Calculated properties

We ran HSE on the (10-11) Y<sub>4</sub>Ru<sub>2</sub>Ag surface (R-3m) (8.2 Å film) and found that its work function Φ is 2.41 eV.
When YLuTa<sub>2</sub>O<sub>8</sub> (C2) is calculated with GGA-PBEsol, the ΔH<sub>f</sub> is -3.34 eV per atom.
When a neutral vacant niobium site in Ta<sub>3</sub>Nb<sub>3</sub>Pt<sub>2</sub> (R32) (32-atom cell) is calculated with HISS, the electronic DOS in a window of about ±0.4 eV centered on the Fermi energy is 0.618 states/eV per atom.
We ran PBE0 on Gd<sub>3</sub>AlO<sub>6</sub> (Cmc2<sub>1</sub>) and found that its theoretical largest energy gap near the Fermi level is 6.407 eV, its theoretical energy of the lowest unoccupied state relative to the highest occupied state is 6.407 eV and its maximum spin magnetic moment on a single atom is 6.929 μB.
When Ba<sub>2</sub>Sc<sub>2</sub>Sb<sub>2</sub>P (I4/mmm) is calculated with GGA-PBEsol, the lowest zone-center optical phonon frequency (negative if imaginary) is 56.78 cm^-1.
When a neutral vacant titanium site (site 1 of 2) in ZrTi<sub>4</sub>NbN<sub>6</sub> (P2/m) (24-atom cell) is calculated with MN15-L, the electronic DOS in a window of about ±0.4 eV centered on the Fermi energy is 0.329 states/eV per atom.
We ran r²SCAN+SOC on V<sub>4</sub>Cr<sub>3</sub>Ir (P4/mmm) and found that its electronic DOS in a window of about ±0.4 eV centered on the Fermi energy is 0.566 states/eV per atom.
We ran r²SCAN on In substituting for Sn in TiRhCoSn (F-43m) (1 in 8) (remark: not the ground state) and found that its substitution energy E<sub>sub</sub> is 0.16 eV.
When a neutral vacant arsenic site (site 5 of 5) in Ga<sub>4</sub>Al<sub>3</sub>P<sub>2</sub>As<sub>5</sub> (Cm) (42-atom cell) is calculated with r²SCAN+D3(BJ)-ATM, the theoretical largest energy gap near the Fermi level is 0.630 eV and the theoretical energy of the lowest unoccupied state relative to the highest occupied state is 0.403 eV.
We ran GGA-PBEsol on Sb4As2Se2S (C2/m) and found that its mean atomic volume is 25.8 Å3/atom.
When a neutral In vacancy (next to 3 Ag, 5 Au and 4 In) in Au5Ag4In3 (Cm) (36-atom cell) is calculated with BLYP, the electronic DOS in a window of about ±0.4 eV centered on the Fermi energy is 0.275 states/eV per atom.
We ran PET-OMat-S (machine-learned potential) on neutral antisite platinum on the palladium sublattice in Fe<sub>3</sub>PtPdNi<sub>3</sub> (P4mm) (32-atom cell, from the pure elements) and found that its defect formation enthalpy ΔH<sub>f</sub> is -0.53 eV.
When Sr3Al2SnGe (Imm2) is calculated with r²SCAN, the electronic DOS in a window of about ±0.4 eV centered on the Fermi energy is 0.280 states/eV per atom.
We ran HISS on Zr<sub>4</sub>ZnIn (C2/m) and found that its electronic DOS in a window of about ±0.2 eV centered on the Fermi energy is 0.569 states/eV per atom.
We ran rev-vdW-DF2 on copper-site phosphorus in Cu<sub>3</sub>AsS<sub>4</sub> (P-43m) (1 in 12) and found that its electronic DOS in a window of about ±0.4 eV centered on the Fermi energy is 0.352 states/eV per atom.
When indium-site lead in MgLaAgIn (F-43m) (1 in 8) is calculated with r²SCAN, the substitution energy E<sub>sub</sub> is 0.01 eV.
When Be<sub>2</sub>Zn<sub>2</sub>TeSe<sub>3</sub> (Pm) is calculated with DD-r²SCANH, the theoretical energy band gap is 2.77 eV.
We ran HSE on Li<sub>4</sub>HfTi<sub>3</sub>Rh<sub>4</sub>Pb<sub>4</sub> (P-43m) and found that its ρ is 10.27 g/cm³, its ⟨d<sub>NN</sub>⟩ is 2.727 Å, its lattice parameter along the a axis is 6.359 Å, its mean Hf–neighbor distance (8 nearest neighbors) is 2.797 Å and its mean Ti–neighbor distance (8 nearest neighbors) is 2.739 Å.
We ran r²SCAN on selenium-site bismuth (site 2 of 3) in Cd<sub>6</sub>S<sub>2</sub>Se<sub>3</sub>Te (Cm) (1 in 9) and found that its total spin magnetic moment of the cell is 1 μB and its maximum spin magnetic moment on a single atom is 0.224 μB.
We ran LDA on a neutral Mg-on-Ag antisite in Ca3Mg2Ag (P4/mmm) (24-atom cell) and found that its electronic DOS in a window of about ±0.4 eV centered on the Fermi energy is 0.820 states/eV per atom.
We ran HSE on a (11-20) film of IrCu<sub>3</sub>Al<sub>6</sub> (about 8 Å thick, with Co for the outermost Al) (remark: doubtful) and found that its work function Φ is 4.36 eV.
When SrCuSi<sub>3</sub> (I4mm) is calculated with optB88-vdW, the electronic DOS in a window of about ±0.4 eV centered on the Fermi energy is 0.228 states/eV per atom.
In the lab, WO3 (monoclinic, P21/c) shows a band gap of 2.61 eV (powder, UV-vis diffuse reflectance). When WO3 (P4/nmm) is calculated with HLE17, the theoretical largest energy gap near the Fermi level is 0.689 eV and the theoretical energy of the lowest unoccupied state relative to the highest occupied state is 0.689 eV.
We ran PBEsol+SOC on Li<sub>3</sub>NpO<sub>4</sub> (Fmmm) (remark: doubtful: the moment doesn't fit the electron count, so bands are partly filled on this k-mesh) and found that its maximum spin magnetic moment on a single atom is 1.806 μB and its highest atom-resolved orbital moment m<sub>L</sub> in absolute value is 1.493 μB.